Computed values

r²SCAN predicts that CoGe2 (cobalt germanide) in #139 has a DOS near E_F (about ±0.2 eV) of 0.526 states/eV per atom and a mean Fermi speed of 5.292 10⁵ m/s. rev-vdW-DF2 predicts that Au2CuIn intermetallic in #25 (on the lattice of Au2AgIn) has a DOS near E_F (about ±0.2 eV) of 0.291 states/eV per atom and a mean Fermi speed of 11.03 10⁵ m/s. PET-OMAD-S (machine-learned potential) gives TiWN2 (titanium tungsten nitride) in #166 (at 3 GPa) a volume of 9.5 Å^3/atom. PET-OMat-S (machine-learned potential) gives NbW4 intermetallic in #69 (-2% uniaxial strain along [010]) a volume of 16.4 Å^3/atom. LDA predicts that Ti6VSiC4 in #187 has a calculated band gap of 0.00 eV. PBEsol+U gives BaCoSO in #63 (-2% biaxial strain in the (100) plane) a largest on-site spin moment of 2.615 μB. Experimentally, unstrained BaCoSO (orthorhombic, BaZnSO type, Cmcm) has an ordered moment of 2.75 μB (for Co, neutron powder diffraction). r²SCAN predicts that Cd2Zn2S3Se in #156 (remark: without LO-TO splitting) has a maximum zone-center phonon frequency (no LO-TO splitting) of 329 1/cm. r²SCAN gives Cu3VSeS3 in #160 (+1.5% biaxial strain in the (0001) plane) a volume of 20.3 Å^3/atom.